DFT results

## trigonal As2MnO6 [#162], neutral Mn self-interstitial (Mn_{i}), simulation box of 27 atoms
DFT-PBE results
total spin magnetic moment of the cell: 19.93 μB
largest single-site spin moment (m_max): 4.018 μB

## tetragonal Al5CuMoW [#123], neutral W-site vacancy (V_{W}), vs. pure elements, 32 atoms/cell
PET-MAD-S 1.6 (machine-learned potential) results
defect formation energy: 1.35 eV

## (001)-oriented cubic Mg3Ru2 surface [#213], 3.5 Å slab
PET-OMAD-S (machine-learned potential) results
surface energy σ: 1.45 J/m^2

## (100)-oriented orthorhombic As3Ga5P2 surface [#44], 5.9 Å slab
HSE06@PBE results
calculated band gap: 0.93 eV
experimental value: bulk GaAs0.6P0.4 (alloy, F-43m): band gap = 1.91 eV (300 K)

## rock-salt PbTe [Fm-3m]
DFT-PBE results
lattice parameter a: 6.569 Å
experimental value: a = 6.46 Å (single crystal, 300 K)

## B20 GeRu [#198], neutral Ru-site vacancy (V_{Ru}), simulation box of 32 atoms
AM05 results
calculated highest occupied to lowest unoccupied eigenvalue gap: 0.000 eV

## MoSeS [C2/m]
HSE06@PBE results
calculated largest eigenvalue gap in the neighborhood of the Fermi level: 1.242 eV
calculated highest occupied to lowest unoccupied eigenvalue gap: 1.242 eV
experimental value: MoSeS (P3m1): band gap = 1.96 eV (film, 1 layer, 13 K, scanning tunnelling spectroscopy)

## matlockite-type BaFCl [P4/nmm], neutral Ba vacancy, 24-atom cell, from the pure elements
PBE+D3(BJ) results
remark: doubtful: it includes the strain energy of another functional's geometry
defect formation energy: 11.59 eV

## monoclinic Bi3SbSeTe5 [#8]
rVV10 results
remark: doubtful: the gap is so narrow that the bands may be crossed or inverted
calculated lowest direct band-gap energy E_dir: 0.128 eV

## monoclinic tetrachlorotitanium (TiCl4) [#13]
PBE+D3(BJ) results
lattice parameter a: 6.108 Å
lattice parameter b: 7.216 Å
cell parameter along the c axis: 5.912 Å
crystal density: 2.540 g/cm³
mean nearest-neighbor separation: 2.256 Å
conventional-cell β: 107.9 °
experimental value: TiCl4 (P21/c): density = 2.06 g/cm³ (solid)

## trigonal GaInN3Sc [#156], O-for-N substitution (O_{N}) (next to 3 Ga and 3 Sc), x_O = 8.33%
RPBE results
calculated largest eigenvalue gap in the neighborhood of the Fermi level: 1.583 eV
calculated highest occupied to lowest unoccupied eigenvalue gap: 0.000 eV

## red lead (Pb3O4)
DFT-PBEsol results
lattice parameter a: 8.834 Å
cell parameter along the c axis: 6.670 Å
crystal density: 8.748 g/cm³
mean nearest-neighbor separation: 2.191 Å
mean Pb–neighbor distance (3 nearest neighbors): 2.234 Å
experimental value: a = 8.811, c = 6.563 Å, density = 9.1 g/cm³ (298 K)

## monoclinic titanium monoaluminide (TiAl) [#12], Nb-for-Ti substitution (Nb_{Ti}), 1-in-18 replacement
DFT-r2SCAN results
near-Fermi-level density of states (DOS, window half-width ≈ 0.4 eV): 0.618 states/eV per atom

## 3C-aluminium nitride, neutral N-site vacancy (V_{N}), simulation box of 54 atoms
DFT-r2SCAN results
average nearest-neighbor outward relaxation at the defect site: -0.005 Å
maximum displacement of a host atom from its unrelaxed position: 0.005 Å

## hexagonal Se4TaW [#187], I-for-Se substitution (I_{Se}) (next to 3 Ta), 1-in-16 replacement
DFT (LDA) results
remark: doubtful: it includes the strain energy of another functional's geometry
substitution energy: -0.13 eV

## (110)-oriented full-Heusler MnNi2Sn surface, 8.6 Å slab
DFT (LDA) results
WF: 4.50 eV

## orthorhombic NbP3Ta2 [#38]
DFT-r2SCAN results
near-Fermi-level density of states (DOS, window half-width ≈ 0.2 eV): 0.148 states/eV per atom

## (100)-oriented orthorhombic AuCoSi2 surface [#31], 5.3 Å slab
vdW-DF-cx results
WF: 4.54 eV

## (11-20)-oriented hexagonal C2MoTa surface [#187], 8.9 Å slab
MACE-MPA-0 (machine-learned potential) results
surface energy σ: 2.83 J/m^2

## orthorhombic Mn2Ni9Pt [#65]
SevenNet-0 (machine-learned potential) results
cell volume per atom: 11.5 Å^3/atom

## (11-20)-oriented trigonal Mg2S3Zn surface [#164], 9.1 Å slab
PBE+D3 results
VBM depth below vacuum: 5.03 eV

## triclinic CN5Ti6 [#2], B-for-N substitution (B_{N}) (site 1 of 3), 1-in-10 replacement
DFT (LDA) results
remark: doubtful: it includes the strain energy of another functional's geometry
substitution energy: 3.81 eV

## trigonal As2GaIn2Sb [#156], Hg-for-Ga substitution (Hg_{Ga}), 1-in-4 replacement
r2SCAN+D4 results
remark: doubtful: it includes the strain energy of another functional's geometry
substitution energy: 0.91 eV

## RhO2 [P42/mnm]
DFT-PBEsol results
cell volume per atom: 10.3 Å^3/atom